DFT results

Ba3Pt4Bi4 (space group Immm); r²SCAN+rVV10; volume 28.8 Å³/atom
Nb5Rh (space group Cmmm); r2SCAN; volume 17.2 Å³/atom
δ-Sb2Te; r²SCAN+D4; volume 32.0 Å³/atom
Heusler Rh2MnAl; r2SCAN; volume 13.6 Å³/atom
Sc7NCl12 (space group R-3); r2SCAN; volume 21.3 Å³/atom
SrCaSi (space group P-62m); r2SCAN; volume 30.3 Å³/atom; vs lab value: SrCaSi (Pnma): volume = 30.63 Å³/atom (diffraction)
K4TeO4 (space group P-1); r2SCAN; volume 20.2 Å³/atom
Ti4Ta2C5 (space group C2/m); r2SCAN; volume 11.4 Å³/atom
SrBi2 (space group C2/m); r²SCAN+rVV10; volume 36.9 Å³/atom
GeSb2O5 (space group C2/c); HSE06; volume 15.3 Å³/atom
Y2Be2SiO7 (space group P-421m); r2SCAN; volume 10.5 Å³/atom; vs lab value: volume = 10.50 Å³/atom (diffraction)
Y4Te7 (space group P-42m); r²SCAN+rVV10; volume 30.0 Å³/atom
NaAg2AsSe4 (space group I-42m); r²SCAN+rVV10; volume 26.5 Å³/atom
Li2Ca3Zn2P4 (space group C2/m); r²SCAN+rVV10; volume 19.6 Å³/atom
Na3BiO4 (space group P2/c); HSE06; volume 13.0 Å³/atom; vs lab value: volume = 13.08 Å³/atom (diffraction)
Sc2Cu3 (space group I4/mmm); r2SCAN; volume 15.7 Å³/atom
K4SnO4 (space group P-1); r2SCAN; volume 20.0 Å³/atom; vs lab value: volume = 19.83 Å³/atom (diffraction)
NaLaSe2 (space group R-3m); r2SCAN; volume 28.5 Å³/atom
ZnScGaO4 (space group R3m); r²SCAN+rVV10; volume 11.2 Å³/atom
Ti4NbIn3 (space group I4/mmm); r2SCAN; volume 18.4 Å³/atom
AlSiCN (space group Pmn21); r2SCAN; volume 10.4 Å³/atom
SrC2O2N2 (space group R3c); r2SCAN; volume 12.2 Å³/atom; vs lab value: volume = 12.28 Å³/atom (diffraction)
MgSc2Te4 (space group C2/m); HSE06; volume 29.1 Å³/atom
Pd14AlSi (space group P4/mmm); r2SCAN; volume 14.6 Å³/atom